{"compound": "hexagonal HfMoN2", "space_group": "#187", "method": "GGA-PBE", "electronic DOS in a window of about ±0.2 eV centered on the Fermi energy [states/eV per atom]": 0.422, "Fermi velocity averaged over the Fermi surface [10⁵ m/s]": 4.915}
{"compound": "monoclinic SnSi2O6", "space_group": "#5", "method": "GGA-PBE", "mean atomic volume [Å^3/atom]": 14.9}
{"compound": "rhombohedral TlLuS2", "space_group": "#166", "system": "uniaxial strain ∥ [0001]: +1%", "method": "GGA-PBEsol", "mean transverse strain ε_trans [%]": -0.272}
{"compound": "monoclinic InGa2Al3N6", "space_group": "#8", "system": "under biaxial strain of +2.4% in the (010) plane, other dimensions fixed", "method": "GGA-PBE", "E_strain [meV atom⁻¹]": 16.61, "avg. in-plane stress (+ = tension) [GPa]": 9.088}
{"compound": "tetragonal YTaO4", "space_group": "#119", "experiment": "YTaO4 (phase not stated): optical gap 5.1 eV (absorbance spectrum)", "method": "PBE0@PBE", "theoretical band gap [eV]": 5.10}
{"compound": "monoclinic TiNbS4", "space_group": "#14", "method": "PET-OMat-S (machine-learned potential)", "mean atomic volume [Å^3/atom]": 19.7}
{"compound": "3R-TaS2", "system": "at 2 GPa", "experiment": "TaS2 (Fmm2) at ambient pressure: volume 35.06 Å³/atom (diffraction)", "method": "r2SCAN+rVV10", "mean atomic volume [Å^3/atom]": 18.8}
{"compound": "rhombohedral AgSn", "space_group": "#166", "method": "DFT-LDA", "electronic DOS in a window of about ±0.2 eV centered on the Fermi energy [states/eV per atom]": 0.318, "ΔE (vs. P3m1 phase) [meV atom⁻¹]": -47.17}
{"compound": "orthorhombic TiMo", "space_group": "#65", "method": "EAM (force field)", "remark": "doubtful: it relaxed to a cell whose proportions differ from the given one's by over 8%", "ΔE (vs. Cmme phase) [meV atom⁻¹]": 9.69}
{"compound": "trigonal Zn4S3Se", "space_group": "#156", "system": "uniaxial strain ∥ [11-20]: +1%", "method": "GGA-PBEsol", "theoretical lowest direct band-gap energy E_dir [eV]": 1.511}
{"compound": "B2 MnZn", "experiment": "volume 14.47 Å³/atom (diffraction)", "method": "SevenNet-l3i5 (machine-learned potential)", "mean atomic volume [Å^3/atom]": 13.5}
{"compound": "ScN", "space_group": "P-6m2", "experiment": "ScN (Fm-3m): volume 11.46 Å³/atom (diffraction)", "method": "MACE-MPA-0 (machine-learned potential)", "mean atomic volume [Å^3/atom]": 12.1}
{"compound": "rhombohedral Sc2GaAlO6", "space_group": "#146", "method": "SevenNet-0 (machine-learned potential)", "lowest optical phonon frequency at Γ (imaginary shown as negative) [cm⁻¹]": 187.1}
{"compound": "tetragonal Ca3MgO4", "space_group": "#123", "method": "GGA-PBEsol", "C33 [GPa]": 236.5, "C44 [GPa]": 83.50, "ν_VRH": 0.216, "longitudinal wave speed cL in a polycrystal [km s⁻¹]": 8.241, "transverse sound velocity vt of the polycrystalline aggregate [km s⁻¹]": 4.961, "Debye temperature from elastic wave velocities [K]": 700.8}
{"compound": "monoclinic SiCO4", "space_group": "#4", "system": "biaxial ε∥ = +1.6%, (010) plane", "method": "GGA-PBEsol", "theoretical band gap [eV]": 6.40}
{"compound": "CdZn3O4", "space_group": "Cm", "system": "-1% uniaxial strain along [100]", "method": "PET-OMAD-S+D3(BJ) (machine-learned potential)", "E_strain [meV atom⁻¹]": 0.308, "σ (uniaxial, tension positive) [GPa]": -0.791}